First-principles data

SnPbSe2 (space group P4/mmm) was studied in PBEsol, where its V/N equals 27.2 Å^3/atom.

Within SevenNet-0 (machine-learned potential), KMg4AsO3 (space group P-6m2) is found to have a V/N of 19.3 Å^3/atom.

zinc blende aluminum arsenide was studied in CHGNet 0.3.0 (machine-learned potential), where its V/N equals 23.6 Å^3/atom. In experiments on AlAs (F-43m), the volume is 22.67 Å³/atom (diffraction).

cubic titanium hydride was studied in PBE, where its V/N equals 7.2 Å^3/atom. When it is measured, the volume is 7.42 Å³/atom (diffraction).

Within r²SCAN, Sn8Ge4PbSi3 (space group P3m1) is found to have a V/N of 29.3 Å^3/atom.

Within PET-OMat-S (machine-learned potential), NbW2 (space group P-3m1) is found to have a V/N of 16.8 Å^3/atom.

HfTi2N3 (space group P-3m1) was studied in PET-OMat-S (machine-learned potential), where its V/N equals 10.4 Å^3/atom.

Within PBE, NaTaS3 (space group Pm-3m) is found to have a V/N of 22.5 Å^3/atom.

Within PBE, Ga5PN2As2 (space group Cm) is found to have a V/N of 18.2 Å^3/atom.

Within GFN1-xTB (tight binding), NbMo3Se8 (space group Pmm2) (remark: doubtful: it relaxed to a cell whose proportions differ from the given one's by over 8%) is found to have a V/N of 19.2 Å^3/atom.

Al3NPAs (space group Imm2) was studied in r²SCAN, where its V/N equals 17.1 Å^3/atom.

Within r²SCAN, Sn3SiO8 (space group P2) is found to have a V/N of 10.7 Å^3/atom.

TiSi (space group Cmmm) was studied in PBE, where its V/N equals 14.6 Å^3/atom.

ordered Al0.25In0.75P0.25As0.75 (space group Pm) was studied in PBEsol, where its V/N equals 26.3 Å^3/atom.

PdSe2 (space group Pa-3) was studied in SevenNet-l3i5 (machine-learned potential), where its V/N equals 20.5 Å^3/atom. In the lab, PdSe2 (Pbca) shows a volume of 21.20 Å³/atom (diffraction).

B1 indium phosphide was studied in PBEsol, where its V/N equals 20.2 Å^3/atom. In the lab, InP (F-43m) shows a volume of 25.03 Å³/atom (diffraction).

FeNiSi4 (space group R-3m) was studied in PET-OMat-S (machine-learned potential), where its V/N equals 13.1 Å^3/atom.

GaScO3 (space group Cm) was studied in PBEsol, where its V/N equals 11.7 Å^3/atom.

InGa3Al2As6 (space group Cm) was studied in PBE, where its V/N equals 24.6 Å^3/atom.

Within GFN1-xTB (tight binding), ordered Sn0.125Ge0.125Si0.75 (space group Amm2) is found to have a V/N of 23.2 Å^3/atom.

Within PBE, Ba2FeNbO6 (barium iron niobate) (space group Pmm2) (remark: not the ground state) is found to have a V/N of 13.7 Å^3/atom.

ZrScAg3Hg3 (space group Pm) was studied in MACE-MPA-0 (machine-learned potential), where its V/N equals 20.4 Å^3/atom.

LaBi3 (space group Pm-3m) was studied in vdW-DF2, where its V/N equals 36.2 Å^3/atom.

Within PET-MAD-S 1.6+D3(BJ) (machine-learned potential), cubic double perovskite Ba2CaMoO6 is found to have a V/N of 14.6 Å^3/atom. As measured, it has a volume of 14.71 Å³/atom (diffraction).

ordered Mg0.2Zn0.8S0.8Se0.2 (space group R3m) was studied in PBE, where its V/N equals 21.4 Å^3/atom.

Within GFN1-xTB (tight binding), SnSi3C4 (space group R3m) is found to have a V/N of 11.7 Å^3/atom.

H2YGaO4 (space group Pm) was studied in MACE-MPA-0 (machine-learned potential), where its V/N equals 10.0 Å^3/atom.

Within PET-OMat-S+D3(BJ) (machine-learned potential), ordered AlTe0.25Se0.375S0.375 (space group P3m1) is found to have a V/N of 24.6 Å^3/atom.

Within r2SCAN+D3(BJ)-ATM, TiF2Br2 (space group Cmmm) is found to have a V/N of 24.3 Å^3/atom.

Within PBE, BaSb2 (space group C2/m) is found to have a V/N of 37.4 Å^3/atom. Experimentally, BaSb2 (P21/m) has a volume of 35.13 Å³/atom (diffraction).

NiSi (nickel monosilicide) (space group Pmmn) was studied in PBEsol, where its V/N equals 11.4 Å^3/atom. Experiment gives NiSi (Pnma) a volume of 12.10 Å³/atom (diffraction).

beta-cristobalite silica (space group I-42d) was studied in PBE, where its V/N equals 15.6 Å^3/atom. As measured, SiO2 (P3221) has a volume of 12.56 Å³/atom (298 K, diffraction).